r2SCAN gives ordered Ru2Sb0.5P0.5 [P4mm, No. 99] (in the unit cell of Ru4AsP) a density of states within about 0.2 eV of the Fermi level of 0.740 states/eV per atom.
PBEsol predicts that ordered Ge0.5Sn0.5O2 [P21/m, No. 11] has a computed smallest direct gap of 1.657 eV.
Experiment gives TiO2 (I41/amd) at ambient pressure a volume of 11.35 Å³/atom (298 K, diffraction). SevenNet-0+D3(BJ) (machine-learned potential) predicts that anatase titania (P = 6 GPa) has a volume of 11.1 Å³/atom.
rigid-ion Morse (force field) predicts that Ba2SnTiO6 [P4/mmm, No. 123] (under biaxial strain of +1% in the (110) plane) has an energy relative to the unstrained cell of 2.684 meV/atom and a mean in-plane stress, positive in tension of 3.152 GPa.
PBEsol predicts that La3ReO8 [Cmcm, No. 63] (under +2.25% shear between [010] and [100]) has an energy relative to the unstrained cell of 1.581 meV/atom and a shear stress of 1.660 GPa.
In the lab, NiSi (Pmmn) shows a = 3.027 Å (powder XRD, on the paper's own axes). In the lab, unstrained NiSi (B31 (MnP type), Pnma) shows a density of 5.86 g/cm³. PBEsol gives nickel monosilicide [Pmmn, No. 59] (under biaxial strain of +1.2% in the (010) plane) a lattice constant a of 2.980 Å, a lattice constant b of 3.229 Å, a lattice constant c of 4.734 Å, a density of 6.325 g/cm³, a mean distance to the nearest neighbour of 2.365 Å and a shortest distance from Ni to its first shell of neighbours of 2.365 Å.
Experimentally, CrTe (P63/mmc) has a volume of 21.31 Å³/atom (diffraction). PBE predicts that NiAs-type chromium monotelluride (in the ferromagnetic phase) has a volume of 23.2 Å³/atom.
CHGNet 0.3.0 (machine-learned potential) gives Hf3SnO8 [P-4m2, No. 115] a volume of 11.5 Å³/atom.
revPBE predicts that Sc2Mn2N3Cl3 [P-6m2, No. 187] has a density of states within about 0.2 eV of the Fermi level of 0.169 states/eV per atom, a spin polarisation near the Fermi level of 65.44 % and a largest spin moment on one atom of 3.987 μB.
PBE predicts that TiCuAl2 [Imm2] (+3% uniaxial strain along [010]) (remark: doubtful) has a mean transverse strain of -0.750 %.
PBEsol gives Sr2ZrSnO6 [P4/m, No. 83] a hole mass (harmonic mean over directions) of 1.129 m_e.
PBE+D4 gives magnesium silicon nitride [R3m, No. 160] a formation energy of -0.92 eV/atom.
PBEsol gives ordered CdS0.25Se0.25Te0.5 [Pm, No. 6] (under biaxial strain of +1.2% in the (001) plane) a longest distance from Cd to its first shell of neighbours of 2.835 Å and a strain normal to the (001) plane of -1.317 %.
PET-OMAD-S (machine-learned potential) predicts that HfTaCN [Pmm2] has an energy relative to the P3m1 order with 25% unlike pairs of -4.293 meV/atom.
PET-OMat-S (machine-learned potential) predicts that ordered Ta0.2Nb0.8N [P-6m2, No. 187] (remark: without LO-TO splitting) has a highest zone-center phonon of 650 cm-1.
LDA gives ordered Ta0.5Nb1.5CN [Cm, No. 8] (under uniaxial strain of +1% in the [010] direction) a volume of 12.4 Å³/atom.
PBE predicts that KInTi2O6 [I-42m, No. 121] (P = 4 GPa) has a lattice constant a of 5.400 Å, a lattice constant c of 7.787 Å, a density of 5.055 g/cm³, a mean distance to the nearest neighbour of 2.057 Å and a mean distance from the K site to its 12 nearest neighbours of 2.754 Å.
PBE predicts that Li2Ba3Ni2Sn8 [C2/m, No. 12] has a computed gap between filled and empty bands at the mesh's k-points, which can be wider than the band gap (0 if under 0.1 eV) of 0.00 eV.
EAM (force field) gives TaW2 [Fmmm] a volume of 16.4 Å³/atom.
MACE-MPA-0+D3(BJ) (machine-learned potential) gives CdZn2S2Se [P3m1] (+2.4% biaxial strain in the (0001) plane) an energy relative to the unstrained cell of 8.133 meV/atom and a mean in-plane stress, positive in tension of 2.372 GPa.
PBEsol gives TiAlO3 [R3c, No. 161] (+3% [1-100] uniaxial strain, lateral dimensions fixed) a magnetic moment of 0.20 μB/atom.
SevenNet-0 (machine-learned potential) gives BaPbZr2O6 [Amm2] a volume of 15.3 Å³/atom.
HSE06@PBE predicts that In2AlN3 [P-3m1, No. 164] (under uniaxial strain of -2.4% in the [11-20] direction) has a computed band gap of 1.83 eV.
PBE gives NaLaZr2O6 [Pmm2, No. 25] (P = 9 GPa) a computed smallest direct gap of 3.590 eV.